fcc Co by MACE-MPA-0 (machine-learned potential) => cell volume per atom 10.9 Å³/atom [lab value: volume = 11.13 Å³/atom (291 K, diffraction)]
Sn₂MgPb₂S₅ in R3̄m by r²SCAN => cell volume per atom 24.1 Å³/atom
RhV₇ in I4/mmm, (001) in-plane biaxial strain of -2% by PBEsol => cell volume per atom 12.6 Å³/atom
Ga₂Fe₅Cr in I4/mmm by r²SCAN (remark: doubtful: it relaxed to a cell whose proportions differ from the given one's by over 8%) => cell volume per atom 12.3 Å³/atom
Li3In2 in R-3m, -0.5% biaxial strain in the (0001) plane by PBEsol => cell volume per atom 18.2 Å³/atom [lab value: unstrained Li3In2 (R-3m): volume = 19.18 Å³/atom (diffraction)]
AgCr₂S₄ in Fd3̄m, parallel magnetic moments by AM05 => cell volume per atom 17.8 Å³/atom
Cu₂ScYO₂Se₂ in P4mm by r²SCAN => cell volume per atom 15.6 Å³/atom
AlHg₂LiSe₄ in I4̄ by TPSSh => cell volume per atom 26.3 Å³/atom
TiCoNiAl in F-43m by PET-OMat-S (machine-learned potential) => cell volume per atom 12.6 Å³/atom
Mo₂Ta₅ in C2/m by PBEsol => cell volume per atom 16.9 Å³/atom
Fe2CrCSn in P4/mmm, +2% biaxial strain in the (001) plane by MACE-MPA-0 (machine-learned potential) => cell volume per atom 12.3 Å³/atom
Hg5ZnSe5Te in P3, +1% biaxial strain in the (0001) plane by PBEsol => cell volume per atom 29.0 Å³/atom
Ge₃Sn₂SeTe₄ in Imm2 by SevenNet-l3i5 (machine-learned potential) => cell volume per atom 29.5 Å³/atom
HfMg₄GeO₈ in C2/m by PBEsol => cell volume per atom 11.1 Å³/atom
MnRhPdGa in F-43m by PBEsol => cell volume per atom 13.8 Å³/atom
NbAlCa₂O₆ in Fm3̄m by LDA => cell volume per atom 10.9 Å³/atom
Zn₄CdO₅ in I4/mmm, (001) in-plane biaxial strain of -2% by HSE06 => cell volume per atom 10.5 Å³/atom
orthorhombic MoF₆, under uniaxial strain of +0.75% in the [001] direction by rev-vdW-DF2 => cell volume per atom 14.7 Å³/atom [lab value: unstrained MoF6 (Pnma): volume = 14.21 Å³/atom (diffraction)]
NbFeBiSrO₆ in R3, (0001) in-plane biaxial strain of -0.75% by SevenNet-l3i5 (machine-learned potential) => cell volume per atom 13.7 Å³/atom
IrMoNb₂O₈ in Imm2 by PET-OMat-S (machine-learned potential) => cell volume per atom 12.1 Å³/atom
Zn₄Fe₃Ru in P4/mmm by r²SCAN => cell volume per atom 12.9 Å³/atom
TaSi3C4 in Amm2, at 6 GPa by PBEsol => cell volume per atom 11.0 Å³/atom
Cu7Ag in P-6m2 by SevenNet-l3i5 (machine-learned potential) => cell volume per atom 12.6 Å³/atom
Zn₃NiBa₂Si₂ in P3m1 by r2SCAN+rVV10 => cell volume per atom 22.3 Å³/atom